VCrB$_2$ (#38), at 5 GPa by HSE12s (remark: without LO-TO splitting) => maximum zone-center phonon frequency (no LO-TO splitting) 824 1/cm
Ir2CuAl (Fm-3m) by DFT (PBEsol) => mean atomic volume 13.1 Å³/atom
BaYSe$_2$F (#123) by DFT (r2SCAN) => cell parameter a 5.588 Å, lattice parameter c 4.355 Å, crystal density 4.923 g/cc, average nearest-neighbor distance 2.697 Å, shortest Y–neighbor distance in the first coordination shell 2.177 Å, maximum first-shell Y–neighbour separation r$_{max}$ 2.177 Å
ordered Mg$_{0.25}$Cd$_{0.75}$Te (#25) by r²SCAN+SOC => mean atomic volume 34.9 Å³/atom
palmierite-type Ba$_3$Nb$_2$O$_8$, -2% biaxial strain in the (10-10) plane by DFT (LDA) => mean atomic volume 16.1 Å³/atom; vs observed: unstrained Ba3Nb2O8 (R-3m): volume 17.29 Å³/atom (diffraction)
rhombohedral NaN$_3$, started as R-3m by TPSS => calculated E$_{gap}$ 4.20 eV
MgYAu$_2$Cd$_2$ (#164), +1.5% biaxial strain in the (0001) plane by r²SCAN+rVV10 => DOS near E$_F$ (about ±0.2 eV) 0.452 states/eV per atom, energy relative to the unstrained structure 6.011 meV/atom, half-trace of the in-plane stress tensor (compression negative) 2.947 GPa
Al$_7$As$_5$Sb$_2$ (#160) by r²SCAN+SOC (remark: doubtful: it includes the strain energy of another functional's geometry) => formation energy per atom -0.49 eV per atom